First-principles data

| Formula | Symmetry | System | Theory | Remark | Result | experiment |
|---|---|---|---|---|---|---|
| hexagonal W2MoCrN4 | P-6m2, hexagonal | - | PBEsol+DMFT | - | largest lasting moment of a d shell in the paramagnet 0.787 μB; largest instantaneous moment of a d shell 2.062 μB | - |
| tetragonal MgAu14Al | P4/mmm, tetragonal | V_Au^× (site 5 of 5), 32-atom simulation cell | DFT-r2SCAN | - | density of states within about 0.4 eV of the Fermi level 0.304 states/eV per atom | - |
| monoclinic Y2PtZn5 | P2_1/m, monoclinic | V_Zn^× (7-fold site), supercell size: 32 atoms, reference: pure elements | DFT-PBEsol | - | formation energy 1.55 eV | - |
| scheelite-type SrMoO4 | I41/a | Cd substituting for Mo, 1 in 4 | DFT-HSE06 | doubtful | calculated widest gap near the Fermi level 3.099 eV | - |
| β-AgAlO2 (100) surface | - | film thickness 8.0 Å | DFT-r2SCAN | - | surface energy 1.26 J/m² | - |
| cubic MgScNi4 | F-43m, cubic | V_Mg^×, 24-atom simulation cell | DFT-HSE06 | - | density of states within about 0.4 eV of the Fermi level 0.552 states/eV per atom | - |
| trigonal HfOsAs | P31m, trigonal | V_Os^×, 27-atom simulation cell | DFT-PBEsol | - | mean outward shift of the defect site's first shell of neighbours -0.016 Å; largest shift of a host atom 0.250 Å | - |
| VPdAu | I4mm | (110) surface, 3.9 Å film | DFT-r2SCAN | doubtful | work function 4.61 eV | - |
| TlOCl | - | S_Cl in a sheet, substitution level 1/8 | DFT-PBEsol | doubtful | electron affinity 7.12 eV | - |
| ZrPt5Zn4 | P4/mmm | - | WC | - | density of states within about 0.4 eV of the Fermi level 0.360 states/eV per atom | - |
| tetragonal TiNb2Sb | P4_2/mmc, tetragonal | Sb_Ti^×, 32-atom simulation cell | DFT-PBEsol | - | density of states within about 0.4 eV of the Fermi level 0.873 states/eV per atom | - |
| triclinic ordered Hf0.75Zr0.25S0.75Se1.25 | P1, triclinic | I_Se (site 1 of 5), substitution level 1/10 | DFT-PBEsol | doubtful | net spin moment of the cell 0.000 μB; largest spin moment on one atom 0.000 μB | - |
| CrIr | P4/mmm | (110) surface, 13.1 Å film | TASK | doubtful: the run may have ended in a false, metastable or unconverged electronic or spin state | work function 4.46 eV | - |
| monoclinic Ti5V3C2N2 (010) surface | Cm, monoclinic | film thickness 6.8 Å | DFT (LDA) | doubtful: differences from other cells or methods may come from unequal k-meshes, smearings or other settings | largest spin moment on one atom 0.879 μB | - |
| CaFe2Si2 | I4/mmm | (101) surface, 3.6 Å film | DFT-r2SCAN | - | work function 4.88 eV | - |
| cubic ZrRuSb | F-43m, cubic | - | DFT (LDA) | - | calculated band gap 0.00 eV | - |
| cubic HfNbMn2 | Fm-3m, cubic | - | mBEEF | - | density of states within about 0.2 eV of the Fermi level 0.683 states/eV per atom; mean Fermi velocity 4.663 10⁵ m/s; spin polarisation near the Fermi level -39.55 %; largest spin moment on one atom 0.275 μB | - |
| monoclinic ordered Sr0.5Ca1.5RuGa | Cm, monoclinic | - | DFT-HSE06 | - | density of states within about 0.4 eV of the Fermi level 0.551 states/eV per atom; energy of mixing from Sr2RuGa and Ca2RuGa in the R3m structure 1.617 meV/atom | - |
| tetragonal FeCo3 (100) surface | I4/mmm, tetragonal | film thickness 8.7 Å | DFT-HSE06 | doubtful: it includes the strain energy of another functional's geometry | surface energy 1.87 J/m² | - |
| Ti4As3 | I-43d | Si substituting for As, 1 in 12 | DFT (LDA) | - | density of states within about 0.4 eV of the Fermi level 0.800 states/eV per atom | - |
| AlB2 | - | (11-20) slab, thickness of about 8 Å, with substitution of the outermost Al by Cd | DFT-HSE06 | - | work function 4.31 eV | - |
| monoclinic CaAu8Al4 | C2/m, monoclinic | V_Al^×, supercell size: 26 atoms, reference: pure elements | DFT-HSE06 | doubtful: it includes the strain energy of another functional's geometry | formation energy 1.37 eV | - |
| hexagonal Zr5Sn3Si | P6_3/mcm, hexagonal | As_Si, substitution level 1/4 | r²SCAN+D3(BJ) | - | substitution energy -0.82 eV | - |
| tetragonal RuPt8 (110) surface | I4/mmm, tetragonal | film thickness 17.6 Å | vdW-DF-cx | - | work function 5.60 eV | - |
| tetragonal CaHfZrIr2 | I-4m2, tetragonal | - | DFT (LDA) | - | volume 21.1 Å³ per atom | - |
| monoclinic MgCdHgTe3 (010) surface | Cm, monoclinic | film thickness 6.9 Å | DFT (LDA) | doubtful: it includes the strain energy of another functional's geometry | surface energy 0.41 J/m² | - |
| orthorhombic Ag2HgGeS2Te2 | Fmm2, orthorhombic | Br_Te, substitution level 1/8 | DFT-r2SCAN | doubtful: it includes the strain energy of another functional's geometry | substitution energy -0.12 eV | - |
| 1T-SnSe2 | P-3m1, trigonal | Be_Sn, substitution level 1/9 | r²SCAN+D3(BJ) | - | substitution energy 2.30 eV | - |
| NbRu2Al | Fm-3m | - | DFT-r2SCAN | - | lattice constant a 6.154 Å | a = 6.15 Å (295 K, powder X-ray diffraction) |
| trigonal TaSnS2Se2 | P-3m1, trigonal | - | r²SCAN+D3(BJ) | - | lattice constant a 3.581 Å; lattice constant c 12.14 Å | - |
| hexagonal ordered BaAgAs0.5Sb0.5 (11-20) surface | P-6m2, hexagonal | film thickness 9.4 Å | r²SCAN+D3(BJ)-ATM | - | surface energy 0.84 J/m² | - |
| orthorhombic Sr2Rh3Sb4 (001) surface | Fmmm, orthorhombic | film thickness 13.3 Å | DFT-r2SCAN | - | surface energy 0.21 J/m² | - |